Rh6CuNiAl4 (I4/mmm) (+1.2% biaxial strain in the (001) plane) was studied in PET-OMat-S (machine-learned potential), where its cell volume per atom equals 13.5 Å³ per atom.
Within MACE-MPA-0 (machine-learned potential), CaHOBr (P63mc) is found to have a cell volume per atom of 17.8 Å³ per atom.
α-krypton(II) fluoride (I4/mmm) (at 4 gigapascals) was studied in rVV10, where its cell volume per atom equals 15.7 Å³ per atom.
Fe2PdNi5 (Pmmm) was studied in GGA-PBEsol, where its cell volume per atom equals 11.2 Å³ per atom.
Lu3AlO6 (Cmc2_1) (biaxial ε∥ = +2.4%, (100) plane) was studied in GGA-PBEsol, where its cell volume per atom equals 12.7 Å³ per atom.
Within r2SCAN meta-GGA, Hf5In3 (Cmmm) is found to have a cell volume per atom of 21.6 Å³ per atom.
Au3BiTe4 (I4/mmm) was studied in GGA-PBEsol, where its cell volume per atom equals 25.4 Å³ per atom.
Within HSE06 hybrid DFT, A15 niobium-three-tin (Pm-3n) (+2.4% [001] uniaxial strain) is found to have a cell volume per atom of 18.5 Å³ per atom. When unstrained Nb3Sn (Pm-3n) is measured, the volume is 18.42 Å³/atom (diffraction).
TiMoN (I4_1md) (+2% [110] uniaxial strain) was studied in r2SCAN meta-GGA, where its cell volume per atom equals 12.1 Å³ per atom.
Within SevenNet-l3i5 (machine-learned potential), La2PdAuO6 (R-3) is found to have a cell volume per atom of 14.0 Å³ per atom.
MgIr2Ga2 (P4/mbm) (at 3 gigapascals) was studied in MACE-MPA-0 (machine-learned potential), where its cell volume per atom equals 15.2 Å³ per atom.
SbCl5 (P21/c) (at 4 GPa) was studied in DFT-LDA, where its cell volume per atom equals 21.6 Å³ per atom. When SbCl5 (P21/c) at ambient pressure is measured, the volume is 27.27 Å³/atom (diffraction).
Pt4NiCd (P4/mmm) was studied in MACE-MPA-0 (machine-learned potential), where its cell volume per atom equals 15.5 Å³ per atom.
Within GGA-PBEsol, LuMoN3 (Ama2) is found to have a cell volume per atom of 13.8 Å³ per atom.
U3Si2Ge2 (I4/mmm) was studied in MACE-MPA-0 (machine-learned potential), where its cell volume per atom equals 19.9 Å³ per atom.
PdIn2F5 (P4/mmm) (biaxial ε∥ = +1%, (001) plane) was studied in GGA-PBEsol, where its cell volume per atom equals 18.6 Å³ per atom.
Zn2GaBiO6 (R3) was studied in PBEsol+D3(BJ), where its cell volume per atom equals 11.1 Å³ per atom.
Within r2SCAN meta-GGA, CaSe2 (C2/c) is found to have a cell volume per atom of 26.0 Å³ per atom.
Within vdW-DF-cx, dimercury difluoride (I4/mmm) (at 1.5 gigapascals) is found to have a cell volume per atom of 17.2 Å³ per atom. Measurements on HgF (I4/mmm) at ambient pressure find a volume of 18.25 Å³/atom (diffraction).
alpha-magnesium pyrovanadate was studied in GGA-PBEsol, where its cell volume per atom equals 11.7 Å³ per atom. Experimentally, it has a volume of 11.74 Å³/atom (diffraction).
Ca3YPt4 (I4/mmm) (+0.75% uniaxial strain along [001]) was studied in HSE06 hybrid DFT, where its cell volume per atom equals 21.3 Å³ per atom.
dithiobiurea (P2_1/c) was studied in r²SCAN+rVV10, where its cell volume per atom equals 10.4 Å³ per atom.
Within r2SCAN meta-GGA, Cr2TaZrC4 (P2/m) (remark: not the ground state) is found to have a cell volume per atom of 10.6 Å³ per atom.
high-pressure orthorhombic iron tetraphosphide was studied in r²SCAN+rVV10, where its cell volume per atom equals 14.0 Å³ per atom. As measured, FeP4 (C2221) has a volume of 14.13 Å³/atom (diffraction).